- tetragonal MgCuAgSiSe4 (space group I-4): SCAN+rVV10 cell volume per atom 23.0 Å³/atom
- tetragonal Nb2MoCN2 (space group I4/mmm): HSE06 calculated band gap 0.00 eV
- trigonal copper hafnium phosphide Cu2HfP2 (space group P-3m1): r2SCAN-L calculated band gap 0.00 eV
- monoclinic yttrium scandium indium nitride YSc2In2N5 (space group Cm), (001) plane strained biaxially by +1.5%: DD-PBE0 calculated min. direct gap 2.159 eV
- monoclinic LiSeAsS (space group Pm): PBEsol a 3.811 Å, b-axis lattice constant 3.728 Å, unit-cell parameter c 5.548 Å, volumetric mass density 4.069 g/cm^3, average nearest-neighbor distance 2.394 Å, lattice angle β of the conventional cell 93.09 °
- Pt2Mo-type Ni2V (space group Immm), (001) plane strained biaxially by -1.6%: HSE06 cell volume per atom 10.8 Å³/atom; vs expt.: unstrained Ni2V (Immm): volume = 11.57 Å³/atom (diffraction)
- trigonal calcium scandium copper silicide CaScCu2Si2 (space group P-3m1): r2SCAN N(E) within ~0.2 eV of EF 0.412 states/eV per atom, direction-averaged ωp 3.662 eV, Drude plasma frequency for light polarized in the basal plane 3.895 eV, Drude plasma frequency for light polarized along c 3.146 eV, direction-averaged ρλ 17.95 10⁻¹⁶ Ω m², in-plane ρ0 × λ (⊥ c) 17.07 10⁻¹⁶ Ω m²
- monoclinic ordered Ba1.5Sr0.5HfSe3S (space group C2): MACE-MPA-0 (machine-learned potential) compression modulus 30 GPa
- orthorhombic vanadium tungsten phosphide VWP2 (space group Imm2): PET-MAD-S 1.6 (machine-learned potential) GH 111.3 GPa, modulus of elasticity (Hill average) 281.7 GPa, Hill-averaged Poisson ratio 0.265, polycrystalline P-wave velocity 6.275 km s⁻¹, vt (polycrystal) 3.547 km s⁻¹, Debye characteristic temperature from elastic data 488.2 K
- monoclinic ordered Mg0.5Zn0.5Se0.75Te0.25 (space group Cm): LAK (remark: doubtful: it includes the strain energy of another functional's geometry) formation energy per atom -1.01 eV per atom
- α-Pd3Nb, sheared by +1.8% between the [110] and [001] axes: PBEsol lowest zone-center optical phonon frequency (negative if imaginary) 151.8 cm^-1
- Zn2SeTe (space group Pmc21): PET-OMat-S (machine-learned potential) (remark: doubtful) directionally averaged lattice thermal conductivity κL at room temperature 8.106 W/(m K), isotopically pure lattice thermal conductivity κ_pure at room temperature, averaged over x, y and z 8.382 W/(m K)
- tetragonal Ti2MoCu intermetallic (space group P4/mmm): PBEsol in-plane ρ0 × λ (⊥ c) 8.104 10⁻¹⁶ Ω m², ρ0λ along c 9.516 10⁻¹⁶ Ω m², Hill-averaged Poisson ratio 0.363, polycrystalline P-wave velocity 5.532 km s⁻¹, vt (polycrystal) 2.567 km s⁻¹, Debye characteristic temperature from elastic data 351.3 K
- tetragonal yttrium indium scandium telluride YInSc2Te2 (space group P4mm): r2SCAN a 4.420 Å, unit-cell parameter c 8.143 Å, volumetric mass density 5.730 g/cm^3, average nearest-neighbor distance 3.037 Å, average distance between Y and its 5 nearest neighbours 3.270 Å
- rhombohedral cesium gold fluoride Cs2AuF (space group R-3m): HSE06 C13 10.03 GPa, C33 24.10 GPa, C44 8.68 GPa, Hill-averaged Poisson ratio 0.320, polycrystalline P-wave velocity 1.938 km s⁻¹, vt (polycrystal) 0.996 km s⁻¹
- tetragonal LaBaS2F (space group P4/nmm), (100) plane strained biaxially by +1%: r2SCAN+D4 cell volume per atom 26.2 Å³/atom
- triclinic ordered In1.25Ga0.25Al0.5O3 (space group P1), (100) plane strained biaxially by +2%: r2SCAN cell volume per atom 11.7 Å³/atom
- hexagonal zinc metatitanate: LDA calculated band gap 3.02 eV; vs expt.: band gap = 3.1 eV
- tetragonal FePdPt2 intermetallic (space group P4/mmm): r2SCAN (remark: without LO-TO splitting) highest-frequency Γ mode without LO–TO splitting 215 cm^-1
- trigonal zirconium tin platinum sulfide ZrSnPtS6 (space group P3m1): PET-MAD-S 1.6+D3(BJ) (machine-learned potential) cell volume per atom 21.2 Å³/atom
- rhombohedral sodium iridium sulfide NaIrS2 (space group R-3m): PBEsol electron effective mass m* 0.35 m_0
- Ga3AlN2Sb2 (space group Pmm2): r2SCAN formation energy per atom -0.07 eV per atom
- tetragonal TiIn3 intermetallic (space group I4/mmm): HSE06 C13 44.96 GPa, C33 142.5 GPa, C44 42.88 GPa, Hill-averaged Poisson ratio 0.267, polycrystalline P-wave velocity 4.320 km s⁻¹, vt (polycrystal) 2.434 km s⁻¹
- orthorhombic ordered Mg0.875Zn0.125O (space group Pmmm): DD-r2SCANH calculated min. direct gap 7.715 eV
- tetragonal HfAuIn intermetallic (space group P4/nmm): PBEsol N(E) within ~0.2 eV of EF 0.360 states/eV per atom, relative energy vs. the F-43m polymorph 101.4 meV atom⁻¹
- cubic TiSr2GeO6 (space group Fm-3m): r2SCAN cell volume per atom 11.4 Å³/atom
- trigonal InGe2Te3 (space group P-3m1): PET-MAD-S 1.6 (machine-learned potential) cell volume per atom 27.8 Å³/atom
- tetragonal NbMoCu intermetallic (space group P4/nmm): PBEsol compression modulus 212 GPa
- rhombohedral ordered RhBiSe0.75S0.25 (space group R3), +1.6% strain along the [11-20] axis, no transverse cell relaxation: r2SCAN lowest zone-center optical phonon frequency (negative if imaginary) 78.16 cm^-1
- trigonal lanthanum lithium indium oxide LaLi2InO4 (space group P-3m1): r2SCAN+D3(BJ)-ATM (remark: doubtful) hole effective mass (harmonic mean over directions) 1.864 m_0
- cubic ordered Mn3In0.5Ga0.5C (space group Fm-3m), uniaxially strained by -2% along [001]: PET-OMat-S (machine-learned potential) lowest zone-center optical phonon frequency (negative if imaginary) 117.5 cm^-1
- hexagonal Hf6PtAl2 intermetallic (space group P-62m), -3% (11-20) biaxial strain, out-of-plane dimension fixed: r2SCAN lowest zone-center optical phonon frequency (negative if imaginary) 85.53 cm^-1